NbV3S4Se4 (P3m1, No. 156); DFT (LDA); total magnetic moment per atom 0.16 μB per atom
KMoAl2F6 (Fm-3m, No. 225), cell parameters taken from KMoTl2F6; DFT (LDA); total magnetic moment per atom 0.30 μB per atom
La2RuAlO6 (I4/m, No. 87); DFT (PBE); total magnetic moment per atom 0.10 μB per atom
V6Ag3O13 (C2/m, No. 12); PBE+U; total magnetic moment per atom 0.32 μB per atom
LuCr6Ga6 (P6/mmm, No. 191); DFT (PBE); total magnetic moment per atom 0.00 μB per atom
GaVS2Se2 (P-4m2), -1.5% biaxial strain in the (001) plane; PBE+D3(BJ); total magnetic moment per atom 0.16 μB per atom
Sr2CoMoO6 (Fm-3m, No. 225); DFT (PBE); total magnetic moment per atom 0.30 μB per atom
TiAl3-type VPt3, under uniaxial strain of -3% in the [110] direction; optB88-vdW; total magnetic moment per atom 0.15 μB per atom; vs observed: unstrained VPt3 (I4/mmm): saturation moment per atom 0.025 μB (4.2 K, high-field magnetization to 150 kOe)